First-principles data

* Zr₅FePt₂ [Pbam, no. 55]: N12 theoretical bandgap energy 0.00 eV
* Cr2B [I4/mcm], S substituting for B, 1 in 8: DFT-LDA DOS within ~0.4 eV of EF 0.871 states/eV per atom
* YbOBr [P4/nmm], sheet, 2 layers: rVV10 energy of cleavage 0.36 J m-2
* FeRhCoGa [F4̄3m, no. 216], (110) facet, 6.2 Å slab: r²SCAN vacuum work function 4.66 eV
* FrRbSb₃ [Fmmm, no. 69], phosphorus substituting for antimony (site 1 of 2), 1 in every 18 substituted: r²SCAN ΔE_sub 0.13 eV
* Ti₄IrRh [P4/mmm, no. 123]: GGA-PBEsol elastic stiffness constant C33 264.2 GPa, elastic stiffness constant C44 115.3 GPa, Poisson's ratio from the Hill-averaged bulk and shear moduli 0.276, vL (polycrystal) 5.926 km s⁻¹, shear sound speed (polycrystalline) 3.295 km s⁻¹, Debye temperature derived from elastic moduli 444.3 K
* MoIr4Cu3Al4 [C2], (100) surface, 8.1 Å film: r2SCAN+SOC vacuum work function 4.74 eV
* La₂NiRuO₆ [P2₁/c, no. 14]: HSE volume 12.3 Å3/atom [measured: volume = 12.25 Å³/atom (diffraction)]
* Ba₄Rh₂AgAuN₂ [I4/mmm, no. 139]: mBEEF formation energy -0.63 eV per atom
* Sc3HfCu2 [P4/mmm]: r²SCAN a-axis lattice constant 3.217 Å, c lattice constant 11.03 Å, crystal density 6.405 g/cm3, nearest-neighbor distance averaged over all atoms 2.866 Å, minimum interatomic distance 2.791 Å
* Ti8CN4 [P-4m2], Sn substituting for Ti (site 1 of 4), 1 in 16: GGA-PBEsol ΔE_sub 5.09 eV
* MgSc₂Zr [P4/mmm, no. 123], tungsten substituting for zirconium, 1 in every 8 substituted: optB88-vdW DOS within ~0.4 eV of EF 1.126 states/eV per atom
* BaPdO₃ [P6₃mc, no. 186], (101̄0) facet, 19.6 Å slab: GGA-PBEsol E_vac − E_VBM 3.85 eV
* permingeatite (Cu₃SbSe₄), sodium substituting for copper (site 2 of 2), 1 in every 12 substituted: HSE DOS within ~0.4 eV of EF 0.048 states/eV per atom
* Zr₃NbC₂N₂ [R3̄m, no. 166], (112̄0) facet, 6.4 Å slab: r²SCAN vacuum work function 3.21 eV
* InGa₃Al₂As₆ [C2, no. 5], (100) facet, 18.2 Å slab: HSE theoretical min. direct gap 1.537 eV
* MoReSe₄ [Pmmn, no. 59], ultrathin sheet, layer count 4: HSE06+D3(BJ) theoretical bandgap energy 0.00 eV
* ordered Cs₀.₅Rb₀.₅S [Imm2, no. 44]: GGA-PBEsol static dielectric constant ε0 5.5
* Sr₂AlGeAs [P2₁/m, no. 11], (100) facet, 14.6 Å slab: GGA-PBEsol conduction band minimum below the vacuum level 3.09 eV
* ZnP2O4H4 [Pmma]: r2SCAN+D3(BJ) a-axis lattice constant 6.388 Å, lattice parameter b 5.355 Å, c lattice constant 7.228 Å
* ordered MoS₁.₅Te₀.₅ [C2/m, no. 12]: optB86b-vdW theoretical largest energy gap near the Fermi level 0.573 eV, theoretical energy gap between occupied and unoccupied states 0.573 eV
* Zr3NbAl2C2 [P3m1]: r²SCAN volume 16.6 Å3/atom
* Mg₃ZnAl₃ [P6₃/m, no. 176]: GGA-PBEsol (remark: doubtful) DOS within ~0.4 eV of EF 0.376 states/eV per atom
* Rh₄Ni [I4/m, no. 87], (110) facet, 12.5 Å slab: HSEsol DOS within ~0.2 eV of EF 1.022 states/eV per atom